Calculated properties

Compound & Symmetry & System & observed & Functional & Remark & Result \\
\hline
trigonal Ga$_{2}$InLuN$_{4}$ & P3m1, no. 156 & - & - & HSE06 & - & computed band gap E$_{g}$ 1.95 eV \\
L12 GaFe$_{3}$ & Pm-3m, no. 221 & +2% biaxial strain in the (001) plane & - & HSE03 & - & lowest q = 0 optical phonon frequency ν$_{opt}$ (minus sign if imaginary) 187.3 1/cm \\
tetragonal Ni$_{2}$ZrSi$_{2}$ & I4/mmm, no. 139 & +1.5% uniaxial strain along [001] & - & PET-OMAD-S (machine-learned potential) & - & strain energy 1.251 meV per atom; stress along the uniaxial loading direction (positive for tension) 1.426 GPa \\
orthorhombic RuV$_{2}$TiN$_{2}$ & Imm2, no. 44 & - & - & SevenNet-0 (machine-learned potential) & - & compression modulus 182 GPa \\
CoN & F-43m & - & - & HSE06 & - & V/N 9.2 Å3/atom \\
AlZnSn & P63mc & - & - & PBEsol & - & room-temperature resistivity 19.0 uOhm cm \\
ZrAuZn2 & Fm-3m & - & - & HSE06 & - & E$_{f}$ -0.31 eV per atom \\
trigonal Al$_{2}$PSb & P3m1, no. 156 & - & - & PET-OMat-S (machine-learned potential) & - & V/N 25.2 Å3/atom \\
cubic LiPd$_{7}$ & Fm-3m, no. 225 & on the lattice of Pd7Ni & - & LDA & - & N(E) within ~0.2 eV of E$_{F}$ 1.431 states/eV per atom \\
rhombohedral Ti$_{2}$LiC & R3m, no. 160 & - & - & PET-OMat-S (machine-learned potential) & - & E$_{f}$ -0.38 eV per atom \\
Ca2Mg3Au & R-3m & - & - & HSE12s & doubtful & N(E) within ~0.2 eV of E$_{F}$ 0.567 states/eV per atom \\
tetragonal Zn$_{2}$SnCdTe$_{4}$ & I-4, no. 82 & -1.5% uniaxial strain along [001] & - & r2SCAN & - & strain energy 0.389 meV per atom; stress along the uniaxial loading direction (positive for tension) -0.237 GPa \\
monoclinic Sn$_{3}$VSe$_{8}$ & P2/m, no. 10 & - & - & LDA & - & N(E) within ~0.4 eV of E$_{F}$ 0.475 states/eV per atom; spin polarization near the Fermi level 33.58 %; largest single-site spin moment (m$_{max}$) 0.825 μB \\
triclinic Hg$_{4}$Pb$_{2}$Se$_{3}$S$_{3}$ & P1, no. 1 & +2% biaxial strain in the (001) plane & - & GW (G0W0 from HSE06) & - & computed minimum direct band gap 2.390 eV \\
tetragonal SnZn$_{3}$Se$_{4}$ & I-42m, no. 121 & - & - & PET-OMat-S (machine-learned potential) & - & E$_{f}$ -0.53 eV per atom \\
monoclinic In$_{2}$GeBr$_{2}$I$_{2}$ & C2/m, no. 12 & - & - & PBEsol & - & hole conductivity effective mass (directional harmonic mean) 0.398 m₀; Hill shear modulus 8.02 GPa; Hill Young's modulus E$_{H}$ 21.24 GPa; ν$_{VRH}$ 0.324; longitudinal sound speed in the polycrystalline material 2.450 km s⁻¹ \\
rhombohedral Al$_{4}$CdAs$_{4}$S & R3m, no. 160 & - & - & PBEsol & - & E$_{f}$ -0.49 eV per atom \\
rhombohedral LaKS$_{2}$ & R-3m, no. 166 & -3% uniaxial strain along [1-100] & - & SOGGA & without LO-TO splitting & maximum zone-center phonon frequency (no LO-TO splitting) 244 1/cm \\
tetragonal Al$_{2}$CuSc & P4/mmm, no. 123 & - & - & LDA & without LO-TO splitting & maximum zone-center phonon frequency (no LO-TO splitting) 373 1/cm \\
delafossite InAgO$_{2}$ & R-3m, no. 166 & -1% uniaxial strain along [11-20] & - & r2SCAN & - & strain energy 0.659 meV per atom; stress along the uniaxial loading direction (positive for tension) -1.442 GPa \\
KInO2 & R-3m & on the lattice of KLuO2 & - & HSE06 & without LO-TO splitting & maximum zone-center phonon frequency (no LO-TO splitting) 464 1/cm \\
VW & Pm-3m & - & - & PET-OMat-S (machine-learned potential) & - & V/N 14.7 Å3/atom \\
rhombohedral CsI$_{3}$ & R-3m, no. 166 & - & CsI3 (Pnma): band gap 1.79 eV (single crystal) & LDA & - & computed band gap E$_{g}$ 1.20 eV \\
orthorhombic Zr$_{2}$HfCN$_{2}$ & Imm2, no. 44 & - & - & TM & - & N(E) within ~0.2 eV of E$_{F}$ 0.279 states/eV per atom \\
monoclinic Sb2OSSe & C2/m & - & - & HSE06+D3(BJ) & - & hole conductivity effective mass (directional harmonic mean) 0.611 m₀; Hill shear modulus 27.69 GPa; Hill Young's modulus E$_{H}$ 66.46 GPa; ν$_{VRH}$ 0.200 \\
tetragonal LuNaRb$_{2}$F$_{6}$ & I4/m, no. 87 & - & - & r2SCAN+SOC & - & computed band gap E$_{g}$ 5.82 eV \\
SnHfSi2O8 & Cmmm & - & - & r2SCAN & without LO-TO splitting & maximum zone-center phonon frequency (no LO-TO splitting) 872 1/cm \\
rhombohedral AlNi$_{2}$Sr & R-3m, no. 166 & - & - & PBEsol & - & room-temperature resistivity 12.2 uOhm cm \\
rhombohedral IrLa$_{6}$O$_{12}$ & R-3, no. 148 & - & - & r2SCAN & without LO-TO splitting & maximum zone-center phonon frequency (no LO-TO splitting) 674 1/cm \\
monoclinic Zn$_{2}$SSe & C2, no. 5 & - & - & r2SCAN & - & maximum phonon frequency at Γ (simulation cell) 307.6 1/cm \\
orthorhombic TiZrHf$_{2}$N$_{4}$ & Cmmm, no. 65 & - & - & PBEsol & - & compression modulus 283 GPa \\
Te2SeSO8 & Cm & +3% biaxial strain in the (010) plane & - & r2SCAN & - & lowest q = 0 optical phonon frequency ν$_{opt}$ (minus sign if imaginary) -78.23 1/cm; mean electronic dielectric constant ε$_{∞}$ 4.054; long-wavelength index of refraction (isotropic average) 2.013 \\